DFT results

Calculations on stannite Cu2HgGeS4 (I-42m) (+2.25% biaxial strain in the (001) plane, other dimensions held) with DFT-PBEsol yield a lowest optical phonon at the zone centre (negative if imaginary) of 47.09 cm⁻¹.

With DFT-PBE, we obtain for Sn2WO5 (C2/m) a hole mass (harmonic mean over directions) of 1.753 m_e.

Calculations on ScSi2VO8 (I-4m2) with DFT-PBE yield an electron effective mass of 2.58 electron masses.

Calculations on W2TiGeSi5 (I4mm) with DFT (LDA) yield a calculated band gap of 0.0 eV.

Calculations on K2AgBiI6 (Fm-3m) with HSE06@PBE yield a calculated smallest direct gap of 2.352 eV.

Calculations on CuCd (Pm-3m) ((001) in-plane biaxial strain of +1.5%) with PET-OMat-S (machine-learned potential) yield a volume of 16 Å³ per atom.

With PET-OMAD-S (machine-learned potential), we obtain for ordered Al0.5In0.5As (P3m1) a volume of 24 Å³ per atom.

Calculations on B2 nickel monoaluminide ((001) in-plane biaxial strain of +1.5%) with DFT-r2SCAN (remark: without LO-TO splitting) yield a highest zone-center phonon of 305 cm⁻¹.

Calculations on a 2D sheet of ordered W0.5Mo0.5Se2 (under an in-plane biaxial strain of -0.5%) with GFN1-xTB (tight binding) yield an electron effective mass of 0.61 electron masses.

Calculations on PtCoSi (F-43m) with DFT-PBEsol yield an elastic constant C44 of 60.69 GPa, a Poisson's ratio (Hill average) of 0.340, a longitudinal speed of sound in a polycrystal of 5.316 km/s, a transverse speed of sound in a polycrystal of 2.616 km/s and an elastic Debye temperature of 367.3 K.

Calculations on 1T-zirconium ditelluride with DFT (LDA) yield a lowest optical phonon at the zone centre (negative if imaginary) of 102.5 cm⁻¹.

With DFT-PBE, we obtain for Sr2FePtO6 (P4/mmm) a formation energy of -1.7 eV per atom.

Calculations on ordered LaSb0.25As0.75 (Pm-3m) with DFT-PBE (remark: doubtful) yield a shear modulus (Hill average) of 36.94 GPa, a Young's modulus (Hill average) of 92.43 GPa, an elastic constant C11 of 143.6 GPa, an elastic constant C12 of 20.97 GPa, an elastic constant C44 of 25.99 GPa and a Poisson's ratio (Hill average) of 0.251.

With DFT-PBEsol, we obtain for AgNi2Al (F-43m) a density of states within about 0.2 eV of the Fermi level of 0.570 states/eV per atom and a mean Fermi velocity of 5.658 10⁵ m/s.

Calculations on SnSi3CGe3 (Cm) with revTPSS yield a calculated band gap of 0.0 eV.

Calculations on Ti3Pt (Pm-3n) (uniaxial strain ε = -1.5% along [111]) with MEAM (force field) yield a volume of 16 Å³ per atom. In the lab, unstrained Ti3Pt (Pm-3n) shows a volume of 15.91 Å³/atom (diffraction).

With PBE+U, we obtain for orthorhombic KGdF4 a formation energy of -4.0 eV per atom.

With DFT-PBE, we obtain for HfNbSi2O8 (P2) (-2.4% uniaxial strain along [100]) (remark: doubtful: the average over energy may be far from the value at the Fermi level itself, and can even change the other way) a density of states within about 0.4 eV of the Fermi level of 0.308 states/eV per atom.

Calculations on GeSi5C6 (P31m) ((10-10) in-plane biaxial strain of +0.5%) with GW (G0W0@PBE) yield a calculated band gap of 3.1 eV.

Calculations on Al2PAs (Cm) (-1.6% biaxial strain in the (001) plane) with DFT-PBE yield a lattice constant a of 6.773 Å, a lattice constant b of 11.73 Å, a lattice constant c of 6.921 Å, a density of 3.062 g/cm³, a mean distance to the nearest neighbour of 2.389 Å and a shortest distance from P to its first shell of neighbours of 2.359 Å.

Calculations on fcc hafnium with PBE+SOC (remark: doubtful: it includes the strain energy of another functional's geometry) yield an energy relative to the hcp structure of 70.28 meV/atom.

With DFT-r2SCAN, we obtain for TaMoC2 (P4/mmm) a bulk modulus of 342 GPa.

Calculations on Al4AsP3 (P-43m) (+0.75% biaxial strain in the (111) plane) with DFT-PBEsol yield a calculated band gap of 1.1 eV.

With optB88-vdW, we obtain for Ti2SbAsTe5 (P3m1) a calculated band gap of 0.0 eV.